Highest zone-center phonon (calculated without LO-TO splitting): theory against experiment

C5FeO5 (C2/c): calculated: r²SCAN+D3(BJ) 2160 cm⁻¹; PET-OMAD-S+D3(BJ) (machine-learned potential) 2095 cm⁻¹; rVV10 2072 cm⁻¹ | lab: 2116 cm⁻¹ (120 K, Raman spectroscopy)
m-LaNbO4: calculated: r²SCAN 803 cm⁻¹; PBEsol 783.2 cm⁻¹; PET-OMAD-S (machine-learned potential) 760 cm⁻¹ | lab: 803 cm⁻¹ (at room temperature, by Raman spectroscopy, on a polycrystal); 803.4 cm⁻¹ (monoclinic fergusonite, powder, 300 K, Raman spectroscopy)
3R-GaSe: calculated: LDA 312.4 cm⁻¹; r²SCAN+D3(BJ) 312 cm⁻¹; rev-vdW-DF2 297.2 cm⁻¹ | lab: 307.4 cm⁻¹ (γ, single crystal, 298 K, A1 mode, Raman scattering)
CO (P213): calculated: rev-vdW-DF2 2123 cm⁻¹; vdW-DF3-opt2 2116 cm⁻¹; r²SCAN+rVV10 2184 cm⁻¹ | lab: 2139 cm⁻¹ (Raman scattering)
ZrNCl (R-3m): calculated: PBE+D3(BJ) 607.8 cm⁻¹; r²SCAN+rVV10 625 cm⁻¹ | lab: 605 cm⁻¹ (Raman scattering)
tetragonal CsN3: calculated: r²SCANh 2117 cm⁻¹; PBEsol 2082 cm⁻¹; r²SCAN 2090 cm⁻¹ | lab: 2022 cm⁻¹ (azide antisymmetric stretch (nu3), infrared active)
FePS3 (C2/m): calculated: rev-vdW-DF2 509 cm⁻¹; LDA 476 cm⁻¹; PBEsol 504 cm⁻¹ | lab: 579 cm⁻¹ (single crystal, 295 K, Raman); 580 cm⁻¹ (at room temperature, by Raman scattering, on a single crystal)
monoclinic KClO3 (P21/m): calculated: PBEsol 935.9 cm⁻¹; r²SCAN 988 cm⁻¹; HSE06 1035 cm⁻¹ | lab: 982 cm⁻¹ (Raman)